{"compound": "LaFeO₃", "space_group": "R3̄c, No. 167", "measured": "LaFeO3 (orthorhombic perovskite, Pnma): ordered moment 4.6 μB (for Fe)", "method": "HSE", "largest atomic spin magnetic moment [μB]": 4.244}
{"compound": "SrPbZr₂O₆", "space_group": "Pmm2, No. 25", "method": "DFT-LDA", "heat of formation [eV atom⁻¹]": -3.3}
{"compound": "CoNiGeSi", "space_group": "Pmm2", "system": "+2.4% biaxial strain in the (010) plane", "method": "GGA-PBEsol", "density of states within about 0.2 eV of the Fermi energy [states/eV per atom]": 0.592, "average electron speed at the Fermi level [10⁵ m/s]": 2.834, "strain energy per atom [meV per atom]": 6.666, "average in-plane stress (tensile positive) [GPa]": 2.994}
{"compound": "GaP", "space_group": "P6̄m2, No. 187", "measured": "GaP (zincblende, F-43m): bulk modulus 90 GPa (300 K)", "method": "DFT-LDA", "incompressibility [GPa]": 46}
{"compound": "Cd₃SSe₂", "space_group": "R3, No. 146", "system": "+2% biaxial strain in the (0001) plane", "method": "r²SCAN", "calculated VBM–CBM gap [eV]": 1.2}
{"compound": "TaAs2", "space_group": "C2/m", "method": "PET-OMat-S (machine-learned potential)", "heat of formation [eV atom⁻¹]": -0.4}
{"compound": "SnSiO3", "space_group": "Cm", "method": "SevenNet-l3i5 (machine-learned potential)", "lowest q = 0 optical phonon frequency ν_opt (minus sign if imaginary) [cm⁻¹]": 50.95}
{"compound": "monoclinic Ba₂BiTaO₆", "measured": "Ba2BiTaO6 (R-3): band gap 3.2 eV (film, 40 nm, optical absorption)", "method": "HSE06@PBE", "calculated smallest direct gap [eV]": 3.763}
{"compound": "Sr2TiNbO6", "space_group": "P4/mmm", "system": "-1.5% biaxial strain in the (001) plane", "method": "WC", "density of states within about 0.2 eV of the Fermi energy [states/eV per atom]": 0.204}
{"compound": "WMoO₆", "space_group": "P42₁2, No. 90", "method": "DFT-LDA", "lattice constant a [Å]": 5.134, "unit-cell edge length c [Å]": 7.837, "D_calc [g/cm³]": 6.040, "average nearest-neighbor distance [Å]": 1.808}
{"compound": "Lu₂Sc₂InGa₂N₇", "space_group": "Imm2, No. 44", "method": "PET-OMAD-S (machine-learned potential)", "lowest q = 0 optical phonon frequency ν_opt (minus sign if imaginary) [cm⁻¹]": -75.13}
{"compound": "Mg₂GeSiO₆", "space_group": "R3, No. 146", "method": "PBE+U", "calculated smallest direct gap [eV]": 4.438}